Calculated properties

formula & space group & system & functional & remark & result & observed \\
\hline
orthorhombic MgZn$_2$O$_3$ & Imm2 & P = 5 GPa & vdW-DF-cx & - & average volume per atom 11.7 Å³ per atom & - \\
tetragonal PbH$_2$ & P4$_2$/mnm & P = 16 GPa & PET-MAD-S 1.6 (machine-learned potential) & doubtful: it relaxed to a cell whose proportions differ from the given one's by over 8% & average volume per atom 12.1 Å³ per atom & - \\
tetragonal ordered Sn$_{0.5}$Si$_{0.5}$O$_2$ & I-4m2 & - & DFT-PBEsol & - & effective mass of electrons 0.30 mₑ & - \\
L12 LaPd$_3$ & - & - & DFT-PBE & - & electronic density of states near the Fermi level (within about 0.2 eV) 0.247 states/eV per atom; average Fermi velocity 7.408 10⁵ m/s; modulus of rigidity (Hill average) 46.04 GPa; E$_{VRH}$ 121.1 GPa; elastic stiffness c11 165.8 GPa; elastic stiffness c12 80.97 GPa & - \\
In5Ga2NAs6 & R3m & - & DFT-PBEsol & - & density ρ 5.653 g cm⁻³; average nearest-neighbor distance ⟨d$_{NN}$⟩ 2.464 Å; a 4.109 Å; c-axis lattice parameter 70.94 Å; mean N-site bond distance (CN = 4) 2.357 Å & - \\
trigonal WNb$_3$S$_7$Se & P3m1 & (0001)-plane biaxial strain: +1% & PBE+D3(BJ) & - & a 3.308 Å; c-axis lattice parameter 24.05 Å; density ρ 5.579 g cm⁻³; average nearest-neighbor distance ⟨d$_{NN}$⟩ 2.467 Å; d$_{min}$(S–first shell) 2.440 Å; longest S bond length in the first coordination shell 2.469 Å & - \\
orthorhombic RuW$_2$NbO$_8$ & Cmmm & P = 3 GPa & PET-MAD-S 1.6 (machine-learned potential) & - & average volume per atom 11.0 Å³ per atom & - \\
tetragonal ordered Zr$_{0.5}$Ti$_{0.5}$O$_2$ & I-4m2 & +3% strain along the [001] axis, no transverse cell relaxation & HSEsol & - & calculated band-gap energy 3.59 eV & unstrained Zr0.5Ti0.5O2 (alloy, Pbcn): band gap 3.65 eV (diffuse reflectance at room temperature) \\
rhombohedral MoSeTe & R3m & (0001)-plane biaxial strain: -1.2% & PBE+D3(BJ) & without LO-TO splitting & maximum zone-center phonon frequency (no LO-TO splitting) 322 cm-1 & - \\
rock-salt MoN & - & - & DFT-r2SCAN & doubtful: it includes the strain energy of another functional's geometry & relative total energy (P63/mmc phase taken as zero) 428.2 meV per atom & - \\
trigonal MgCdZnTe$_3$ & P3m1 & - & DFT-PBEsol & without LO-TO splitting & maximum zone-center phonon frequency (no LO-TO splitting) 266 cm-1 & - \\
3R-MoSe$_2$ & - & (0001)-plane biaxial strain: -0.75% & GFN1-xTB (tight binding) & doubtful: it relaxed to a cell whose proportions differ from the given one's by over 8% & minimum optical phonon frequency ω$_{min}$ at the Γ point (imaginary modes negative) 132.8 cm-1 & - \\